First-principles data

Sc2YN3 (P-3m1)
functional: PET-OMAD-S (machine-learned potential)
remark: without LO-TO splitting
highest-frequency Γ mode without LO–TO splitting: 633 cm^-1

Ge (P43212), +0.75% uniaxial strain along [110]
functional: GFN1-xTB (tight binding)
cell volume per atom: 22.4 Å³ per atom
experiment: unstrained Ge (P43212): volume = 20.45 Å³/atom (diffraction)

ZrRuGe2Si2 (C2), -3% uniaxial strain along [010]
functional: r2SCAN
remark: doubtful: the average over energy may be far from the value at the Fermi level itself, and can even change the other way
density of states N(E) averaged over approximately E_F ± 0.2 eV: 0.196 states/eV per atom

ZnO, 2D slab, constrained to the NiO lattice
functional: PBEsol
ionisation energy: 2.89 eV

alpha-GeTe (R3m), -0.8% biaxial strain in the (0001) plane
functional: PBEsol
out-of-plane strain ε_⊥ for the (0001) orientation: 0.738 %

WTi (Cmmm, #65)
functional: PET-OMat-S (machine-learned potential)
wavenumber of the lowest-lying optical phonon at the Brillouin zone centre (negative if imaginary): 141.7 cm^-1

CuPt-ordered Ga2PAs (R3m), on the lattice of Al2PAs
functional: HSEsol
calculated band gap: 1.75 eV
experiment: unstrained Ga2PAs (alloy, F-43m): band gap = 2.0 eV (300 K)

In2NCl (R3m, #160)
functional: r2SCAN+D3(BJ)
remark: doubtful: it includes the strain energy of another functional's geometry
formation energy from the elements: -0.28 eV/atom

ZnHgMgS3 (P3m1, #156), constrained to the CdHgZnS3 lattice
functional: PBEsol
mean nearest-neighbour (NN) spacing: 2.430 Å
⟨d_NN⟩ (Mg site, 4-fold coordination): 2.463 Å

Ni3CoSi8 (Pmmm, #47), (001)-plane biaxial strain: +2%, cell clamped out of plane
functional: PBE
density of states N(E) averaged over approximately E_F ± 0.4 eV: 0.236 states/eV per atom
strain energy: 11.07 meV/atom
avg. in-plane stress (+ = tension): 6.429 GPa

MoWS3Se (P3m1, #156), uniaxially strained by -4.5% along [0001], zero transverse strain
functional: PBE+D3(BJ)
strain energy: 10.65 meV/atom
uniaxial normal stress (compression negative): -4.595 GPa

ZrHf3S8 (P2/m, #10)
functional: SevenNet-l3i5+D3(BJ) (machine-learned potential)
formation energy from the elements: -1.68 eV/atom